SrPtMg2Si (I4mm); DFT-r2SCAN; c-axis resistivity–mean free path product: 10.56 10⁻¹⁶ Ω m²
chalcopyrite copper indium diselenide; DFT-r2SCAN (remark: without LO-TO splitting); maximum zone-center phonon frequency (no LO-TO splitting): 211 1/cm; vs experimental value: highest zone-centre phonon = 212 cm⁻¹ (unpolarised far-infrared reflectivity)